Computed values

[DD-RSH-CAM] AlN (#136), P = 12 GPa: theoretical minimum vertical band gap = 6.485 eV [experiment: AlN (F-43m): smallest direct gap 5.93 eV (film, spectroscopic ellipsometry)]
[DFT-PBEsol] Al₃PtRhRu (#99): C33 = 377.4 GPa, C44 = 109.8 GPa, Voigt-Reuss-Hill Poisson ratio ν_VRH = 0.298, longitudinal sound speed in the polycrystalline material = 5.926 km/s, speed of sound (shear waves, polycrystal) = 3.180 km/s, θD from elastic constants = 444.4 K